Calculated properties

Formula; Symmetry; Case; experiment; Method; Remark; Result
rhombohedral CdMgO₂ (101̄0) surface; #166; 5.4 Å thick film; -; HSE03; -; electron affinity (EA) 3.29 eV
monoclinic NbSnS₂Se₂; #6; nanosheet, 1 layer thick; -; PBE+D3(BJ); -; average DOS within approximately ±0.2 eV of the Fermi level 0.390 states/eV per atom
monoclinic In₃Ga₂As₅ (112̄0) surface; #8; 8.4 Å thick film; -; r2SCAN; -; calculated Eg (direct) 1.298 eV
rock-salt BaO; Fm-3m; (110) surface, 6.0 Å film; BaO (Fm-3m): electron affinity 1 eV; PBE; -; electron affinity (EA) 1.65 eV
ScTaGaAl; Pmm2; -; -; MACE-MPA-0 (machine-learned potential); -; heat of formation -0.33 eV per atom
orthorhombic FeCoNi (100) surface; #44; 5.0 Å thick film; -; EAM (force field); -; surface formation energy 2.02 J/m^2
orthorhombic In₂TeS (100) surface; #31; 4.2 Å thick film; -; PBEsol; -; surface formation energy 0.15 J/m^2
monoclinic OsRuAl₄ (100) surface; #12; 8.4 Å thick film; -; WC; doubtful: it includes the strain energy of another functional's geometry; surface formation energy 1.95 J/m^2
trigonal Cd₆SeSTe₄; #143; -; -; LDA; -; average volume per atom 30.0 Å³ per atom
trigonal Ti₂NbAl₃; #164; -; -; PBE; doubtful: it includes the strain energy of another functional's geometry; heat of formation -0.27 eV per atom
trigonal Al₃InN₄; #156; -; -; PBE+D3(BJ); doubtful: the cell and its end members may not have kept one structure; E_mix (ref. AlN and InN, both P63mc) 104.0 meV/atom
rhombohedral CaMgS₂; #166; -; -; PBE; -; calculated Eg (direct) 3.691 eV
orthorhombic Cu₂InAl₃; #42; -; -; PET-OMat-S (machine-learned potential); -; lowest zone-center optical phonon frequency (negative if imaginary) 94.80 cm⁻¹
rhombohedral GeSb₂SeTe₃; #160; P on the Se site, -1.5% biaxial strain in the (0001) plane (indexed on the ordered cell), 1 in 4; -; LDA; doubtful: it includes the strain energy of another functional's geometry; energy of substitution 0.84 eV
rock salt TaC; #225; neutral H interstitial, supercell size: 32 atoms; -; PBE; -; average DOS within approximately ±0.4 eV of the Fermi level 0.293 states/eV per atom
trigonal AgCuAl₃; #156; -; -; EAM (force field); -; "elastic stiffness c11 55.01 GPa; elastic stiffness c12 94.17 GPa; elastic stiffness c13 60.58 GPa; elastic stiffness c33 120.1 GPa; elastic stiffness c44 5.38 GPa"
stishovite (SiO₂); -; -; volume 7.77 Å³/atom (diffraction); SevenNet-l3i5 (machine-learned potential); -; average volume per atom 8.0 Å³ per atom
orthorhombic Hf₂NbZr₃Zn₆; #35; -; -; SevenNet-0 (machine-learned potential); -; "isotropic shear modulus μ (Hill approximation) 12.61 GPa; aggregate Young's modulus Y (VRH) 35.75 GPa; highest Γ-point phonon frequency of the simulation cell 177.3 cm⁻¹; E_mix (ref. HfZrZn₂ and NbZrZn₂, both P4mm) 0.410 meV/atom; νH 0.417; longitudinal wave speed cL in a polycrystal 3.262 km s⁻¹"
Sc3InGa2N6; C2; -; -; PBE; -; "average bond length from In to its 6 closest atoms 2.305 Å; average bond length from Ga to its 6 closest atoms 2.207 Å"
ZrGeO4; I41/a; (001) surface, 13.2 Å film; -; PBE; -; electron affinity (EA) 3.56 eV
orthorhombic IrNiGe₂; #31; -; -; PET-OMat-S (machine-learned potential); -; lowest zone-center optical phonon frequency (negative if imaginary) 70.86 cm⁻¹
zinc blende CdSe (110) surface; #216; 4.3 Å thick film; CdSe (wurtzite, P63mc): ionisation energy 6.62 eV ((110) face, photothreshold); PBEsol; -; VBM depth below vacuum 5.73 eV
schafarzikite-type ZnSb₂O₄; -; Cu on the Zn site, 1 out of 4; -; r2SCAN+rVV10; -; energy of substitution 2.00 eV
GaAl₂N₃; -; film, in (010) orientation,, approx. thickness: 14 Å, orientation: {110} (parent cubic basis), substitution: In for outermost Al; -; PBE; -; electron affinity (EA) 4.18 eV